Calculated properties

When ε-Au3In is calculated with HSE06 hybrid DFT, the density of states within about 0.2 eV of the Fermi level is 0.225 states/eV per atom.
We ran PET-OMAD-S (machine-learned potential) on CdZn4S2Te3 [No. 8] and found that its formation energy is -0.52 eV/atom.
We ran PET-MAD-S 1.6 (machine-learned potential) on Hg3Cd5S7Se [P3m1] and found that its shear modulus (Hill average) is 13.87 GPa, its Young's modulus (Hill average) is 38.48 GPa, its elastic constant C11 is 77.37 GPa, its elastic constant C12 is 51.02 GPa, its elastic constant C13 is 42.04 GPa and its elastic constant C33 is 85.77 GPa.
When SnZnSSe [No. 156] (+1% biaxial strain in the (0001) plane) is calculated with rev-vdW-DF2, the volume is 26.3 Å³/atom.
When ZrSn2SSe5 [P3m1] is calculated with SCAN (remark: doubtful: it includes the strain energy of another functional's geometry), the formation energy is -0.79 eV/atom.
We ran HSE06+D3 on C4H20Cl6Ir2O6 [No. 2] (-3% uniaxial strain along [100]) and found that its computed band gap is 3.70 eV.
We ran rVV10 on C4H5NO4S [No. 2] and found that its shear modulus (Hill average) is 5.42 GPa, its Young's modulus (Hill average) is 14.40 GPa and its Poisson's ratio (Hill average) is 0.328.
We ran HISS on ordered Sr0.2Ca0.8Ag [No. 123] (+1% biaxial strain in the (001) plane, other dimensions held) (remark: doubtful) and found that its density of states within about 0.2 eV of the Fermi level is 0.586 states/eV per atom.
When Sc4ZrN5 [No. 87] (-1% biaxial strain in the (100) plane) is calculated with r2SCAN meta-GGA, the lattice constant c is 4.465 Å, the density is 5.005 g/cm³, the mean distance to the nearest neighbour is 2.228 Å, the shortest distance from N to its first shell of neighbours is 2.225 Å, the longest distance from N to its first shell of neighbours is 2.275 Å and the strain normal to the (100) plane is 0.497 %.
We ran rev-vdW-DF2 on SnSSe [No. 26] and found that its energy relative to the Pmn21 order is 2.011 meV/atom.
When Hf3Si4C2Ge5 [R3m] is calculated with r2SCAN meta-GGA (remark: doubtful: the result may have an error that comes from the set-up or the analysis), the mean distance from the Hf site to its first shell of neighbours is 2.455 Å.
We ran BEEF-vdW on PtAu5 [No. 10] and found that its density of states within about 0.2 eV of the Fermi level is 0.314 states/eV per atom.
We ran r2SCAN meta-GGA on cubic CoGe (-1.2% biaxial strain in the (001) plane) and found that its computed band gap is 0.00 eV. When unstrained CoGe (P213) is measured, the band gap is 0 eV (metallic, no gap).
We ran r2SCAN meta-GGA on TiMnIrRu [P4/nmm] and found that its volume is 14.3 Å³/atom.
We ran BEEF-vdW on RhCu2Al3 [No. 164] and found that its bulk modulus is 139 GPa.
When C3I3N3 [R-3c] is calculated with rVV10, the computed smallest direct gap is 2.297 eV.
We ran HSE06 hybrid DFT on CaBiSe2F [P4/nmm] and found that its computed smallest direct gap is 0.949 eV and its median energy of the optical transitions is 2.503 eV.
When Co5Cu7 [Cmmm] is calculated with SevenNet-l3i5 (machine-learned potential) (remark: without LO-TO splitting), the highest zone-center phonon is 292 cm-1.
When FeCo9Pt2 [P3m1] is calculated with PET-OMat-S (machine-learned potential), the volume is 11.9 Å³/atom.
When Ta4SnC2Se [No. 187] is calculated with AM05, the computed band gap is 0.00 eV.
When HfTiZr4Ga4 [P4/m] is calculated with HSE06 hybrid DFT, the density of states within about 0.2 eV of the Fermi level is 0.439 states/eV per atom, the spin polarisation near the Fermi level is -5.46 % and the largest spin moment on one atom is 1.478 μB.
We ran r2SCAN meta-GGA on Y3Si [Pm-3m] and found that its volume is 25.2 Å³/atom.
When TiCr2 [No. 227] (at 12 GPa) is calculated with r2SCAN meta-GGA, the lattice constant a is 6.694 Å, the density is 6.725 g/cm³, the mean distance to the nearest neighbour is 2.503 Å, the shortest distance from Ti to its first shell of neighbours is 2.775 Å, the longest distance from Ti to its first shell of neighbours is 2.899 Å and the change in volume is -4.926 %. In the lab, TiCr2 (C15, Fd-3m) at ambient pressure shows a = 6.943 Å.
We ran DFT (PBEsol) on Mg2Sc3MnS8 [No. 166] (at 2 GPa) and found that its density of states within about 0.4 eV of the Fermi level is 0.168 states/eV per atom, its spin polarisation near the Fermi level is 66.34 % and its largest spin moment on one atom is 3.571 μB.
We ran DFT (PBEsol) on Sb2O5 [No. 65] and found that its computed band gap is 0.00 eV. In the lab, Sb2O5 (phase not stated) shows a band gap of 3.0 eV (anodic passive film on the metal).
We ran PET-MAD-S 1.6 (machine-learned potential) on Cd3Zn3Se5Te [No. 156] and found that its volume is 26.7 Å³/atom.
We ran MACE-MPA-0 (machine-learned potential) on In7NAs3P3 [No. 160] and found that its elastic constant C44 is 20.76 GPa, its Poisson's ratio (Hill average) is 0.335, its Vickers hardness (empirical estimate) is 3.579 GPa, its longitudinal speed of sound in a polycrystal is 4.315 km/s, its transverse speed of sound in a polycrystal is 2.148 km/s and its elastic Debye temperature is 241.6 K.
When NbV5C2As2 [No. 38] is calculated with PET-OMat-S (machine-learned potential), the shear modulus (Hill average) is 67.46 GPa, the Young's modulus (Hill average) is 180.0 GPa, the Poisson's ratio (Hill average) is 0.334, the longitudinal speed of sound in a polycrystal is 6.289 km/s, the transverse speed of sound in a polycrystal is 3.138 km/s and the elastic Debye temperature is 450.0 K.
When HgGa4As4Se [No. 160] (+1.2% uniaxial strain along [1-100]) is calculated with HSE06 hybrid DFT, the computed band gap is 0.91 eV.
We ran HISS on Ni5B2 [No. 65] (no spin) and found that its density of states within about 0.4 eV of the Fermi level is 0.453 states/eV per atom and its energy relative to the ferromagnetic start is 288.0 meV per Ni atom.
We ran SevenNet-0 (machine-learned potential) on Rh2AuGe [No. 225] (on the lattice of Rh2CuGe) and found that its longitudinal speed of sound in a polycrystal is 5.291 km/s, its transverse speed of sound in a polycrystal is 1.521 km/s and its elastic Debye temperature is 216.5 K.
When ZrFe2In5 [No. 139] is calculated with rMS-RPBEl, the computed band gap is 0.00 eV.